Calculated properties

TaO2 (P63/mmc); optB88-vdW; average DOS within approximately ±0.2 eV of the Fermi level: 0.876 states/eV per atom
cubic Pb₄Se₃S (Pm3̄m); DFT (PBE); formation energy from the elements: -0.6 eV/atom
rhombohedral Sn₅C₃Ge₂ (R3m); PET-OMAD-S (machine-learned potential); V/N: 20 A^3/atom
orthorhombic LiPTeO₆ (Imma); DFT (PBEsol) (remark: without LO-TO splitting); top zone-centre optical mode: 1003 1/cm
trigonal CsNaSeO₄ (P3̄m1); AM05 (remark: doubtful); reciprocal of the direction-averaged inverse hole effective mass: 5.334 m_e
orthorhombic scandium indium nitride Sc₃InN₄ (Cmmm), +2% uniaxial deformation along [001]; HSEsol; theoretical band gap: 1.7 eV
GeZnO2 (P21/m); rVV10; density ρ: 5.237 g cm⁻³; average nearest-neighbor distance: 1.955 Å; lattice parameter along the a axis: 4.660 Å; b lattice parameter: 3.104 Å; unit-cell parameter c: 7.481 Å; β angle of the conventional unit cell: 95.05 deg
orthorhombic HfTiGe₂Si₂ (F222), biaxially strained by +0.8% in the (010) plane; DFT (PBE); V/N: 16 A^3/atom
trigonal FeMoPBi (P3m1), sheared by +3.38% between the [0001] and [11̄00] axes; DFT (PBEsol); total density of states (TDOS) at EF: 1.042 states/eV per atom; mean Fermi velocity ⟨vF⟩: 2.174 10⁵ m/s; degree of spin polarisation around EF: -48.04 %; largest single-site spin moment (m_max): 1.266 μB; energy relative to the unstrained structure: 4.448 meV/atom; stress in shear: 2.514 GPa
B2 TiPt (Pm-3m), at 3 GPa; DFT (PBEsol); lattice parameter along the a axis: 3.124 Å; density ρ: 13.23 g cm⁻³; average nearest-neighbor distance: 2.706 Å; d_min(Pt–first shell): 2.706 Å; maximum first-shell bond length around platinum: 2.706 Å; relative volume change: -1.412 %; vs observed: TiPt (Pm-3m) at ambient pressure: a = 3.192 Å (diffraction)
diamond-cubic Ge; DFT (PBEsol); Hill-averaged Poisson ratio: 0.214; hardness (Vickers, empirical estimate): 7.247 GPa; polycrystalline longitudinal elastic wave velocity vl: 4.992 km s⁻¹; polycrystalline transverse sound velocity: 3.012 km s⁻¹; θD^el: 349.7 K; vs observed: Poisson's ratio = 0.278 (cubic), microindentation hardness = 7.644 GPa, longitudinal speed of sound = 5.41 km/s, transverse speed of sound = 3.207 km/s (cubic, 0 K), Debye temperature = 374 K
rhombohedral tin zirconium hafnium oxide Sn₂ZrHfO₆ (R3m); r2SCAN meta-GGA; V/N: 15 A^3/atom